Simulation summary

With PBEsol, we obtain for monoclinic HfSi2N4 in No. 9 a cell volume per atom of 10.6 Å³/atom.
With Stillinger-Weber (force field), we obtain for orthorhombic CdHgSTe in No. 25 a cell volume per atom of 29.1 Å³/atom.
In the lab, unstrained Te (P3221) shows a volume of 33.77 Å³/atom (diffraction). With PET-MAD-S 1.6 (machine-learned potential), we obtain for cubic Te in No. 221 (-2% biaxial strain in the (001) plane) a cell volume per atom of 31.5 Å³/atom.
With MACE-MPA-0 (machine-learned potential), we obtain for CoAuAl3 in P3m1 (+1% uniaxial strain along [0001]) a cell volume per atom of 15.4 Å³/atom.
Calculations on monoclinic HfTi2SiO8 in No. 6 (+3% uniaxial strain along [010]) with r2SCAN yield a cell volume per atom of 10.4 Å³/atom.
Calculations on tetragonal intermetallic Ir2Pd in No. 139 (-3% uniaxial strain along [001]) with PET-MAD-S 1.6 (machine-learned potential) yield a cell volume per atom of 14.3 Å³/atom.
Calculations on orthorhombic TaNbP2 (tantalum niobium phosphide) in No. 44 (+3% biaxial strain in the (100) plane) with WC yield a cell volume per atom of 16.2 Å³/atom.
With PBE, we obtain for rhombohedral Ge2SeTe in No. 166 a cell volume per atom of 25.1 Å³/atom.